First-principles data

- stibnite antimony trisulfide, +0.75% uniaxial strain parallel to [001]: r²SCAN+D3(BJ) lattice parameter a 11.41 Å, unit-cell edge length b 3.829 Å, cell parameter along the c axis 11.24 Å, density 4.594 g cm⁻³, mean nearest-neighbour distance 2.504 Å, shortest bond length from Sb to its first coordination sphere 2.467 Å [experiment: Sb2S3 (Pnma): a = 11.284, b = 3.822, c = 11.203 Å (diffraction, on the paper's own axes); unstrained Sb2S3 (black, Pnma): density 4.64 g/cm³ (298 K)]
- MnFePtNi5 (#38): r²SCAN magnetic moment 1.36 Bohr magnetons per atom
- BaTaP2 (#166): PET-MAD-S 1.6 (machine-learned potential) formation energy per atom -0.95 eV/atom
- InGa3N2As2 (#35): OFR2 density of states N(E) averaged over approximately EF ± 0.2 eV 0.144 states/eV per atom
- Er2Zr2O7 (#12): rigid-ion Morse (force field) volume 16.5 Å³ per atom
- TiNbS4 (#12): SevenNet-0 (machine-learned potential) formation energy per atom -1.02 eV/atom
- Sr3Rh7Cu2 (#166), under 5 GPa: PBEsol+DMFT max. long-lived d moment (PM state) 0.138 μ_B, max. d-shell μ_inst 1.167 μ_B, mass enhancement factor 1.230
- K2BaIrO4 (#119): MACE-MPA-0 (machine-learned potential) volume 18.2 Å³ per atom
- SnGe2SiSe8 (#81): PBE0-1/3 calculated direct gap Eg,dir 3.543 eV, median photon energy hν for optical transitions 6.811 eV
- ordered Na0.75Li0.25O (#38): GGA-PBEsol calculated direct gap Eg,dir 2.433 eV
- HfSeHBr (#160): r²SCAN+rVV10 volume 18.7 Å³ per atom
- AgLiCdSiS4 (I-4): AM05 calculated E_gap 1.74 eV
- AgFeS2 (I-4): r²SCAN formation energy per atom -0.45 eV/atom
- zincite (zinc oxide), +2.4% (10-10) biaxial strain: SCAN+rVV10 harmonic average of the effective mass of holes over crystal directions 0.544 m_0, E(ε) − E(0) 7.355 meV atom⁻¹, direction-averaged in-plane stress σip (positive for tension) 4.386 GPa [experiment: unstrained ZnO (wurtzite, P63mc): hole mass 0.59 m_e (single value)]
- C30H20 (#2), under 1 GPa: HSE06+D3 lattice parameter a 9.088 Å, unit-cell edge length b 10.54 Å, cell parameter along the c axis 10.62 Å, density 1.383 g cm⁻³, mean nearest-neighbour distance 1.144 Å, shortest bond length from H to its first coordination sphere 1.079 Å
- VCu5 (#65): N12 density of states N(E) averaged over approximately EF ± 0.2 eV 0.733 states/eV per atom, spin polarisation near the Fermi level 21.76 %, maximum local spin moment 1.667 μ_B
- silver zinc tin sulfide (#39): GGA-PBEsol energy per atom referenced to the I-42m atomic arrangement -4.609 meV atom⁻¹
- MnRhCoAl (#215): GGA-PBEsol formation energy per atom -0.41 eV/atom
- HfTiRh6In4 (Amm2): PET-MAD-S 1.6 (machine-learned potential) (remark: doubtful: it relaxed to a cell whose proportions differ from the given one's by over 8%) volume 16.4 Å³ per atom
- TaWCo6 (Pmm2), +2% biaxial strain in the (001) plane: EAM (force field) E(ε) − E(0) 7.658 meV atom⁻¹, direction-averaged in-plane stress σip (positive for tension) 4.895 GPa
- TlGaSSe (P63mc): DFT-LDA (remark: doubtful: the gap is so narrow that the bands may be crossed or inverted) calculated E_gap 0.07 eV
- CoZn8 (#189): GGA-PBEsol density of states N(E) averaged over approximately EF ± 0.2 eV 0.415 states/eV per atom, spin polarisation near the Fermi level -40.35 %, maximum local spin moment 0.377 μ_B
- SiH8 (#119), under 1 GPa: rev-vdW-DF2 volume 9.8 Å³ per atom
- LaBaO2Br (I4mm), on the lattice of LaPbO2Br: SevenNet-l3i5+D3(BJ) (machine-learned potential) bulk modulus K 47 GPa
- VCo2Pb (#139), with the lattice vectors of VCo2Ge: PBEsol+DMFT calculated E_gap 0.00 eV
- Ta5Ru (#65), [010]–[100] shear strain: +3%: GGA-PBEsol calculated E_gap 0.00 eV
- Ta2Nb2GeP7 (P1): r²SCAN density 7.106 g cm⁻³, mean nearest-neighbour distance 2.492 Å, lattice parameter a 4.740 Å, unit-cell edge length b 6.548 Å, cell parameter along the c axis 6.962 Å, mean first-shell distance ⟨R⟩ for the Ge site 2.366 Å
- FeSn2 (I4/mcm), -2.4% biaxial strain in the (001) plane: GGA-PBEsol out-of-plane strain normal to (001) 1.397 %
- potassium bicarbonate (#2): TM (remark: doubtful: it includes the strain energy of another functional's geometry) formation energy per atom -1.55 eV/atom
- GeBi2Te4 (#119): HSE calculated E_gap 0.17 eV [experiment: GeBi2Te4 (R-3m): band gap 0.2 eV (0 K)]
- NiW (#221): r²SCAN (remark: doubtful: the cell is unstable against strain in DFT) elastic constant C11 159.2 GPa, elastic constant C12 341.8 GPa, elastic constant C44 74.26 GPa
- RhPd3 (#47): MS-PBEl (remark: doubtful) density of states N(E) averaged over approximately EF ± 0.2 eV 1.768 states/eV per atom, maximum local spin moment 0.001 μ_B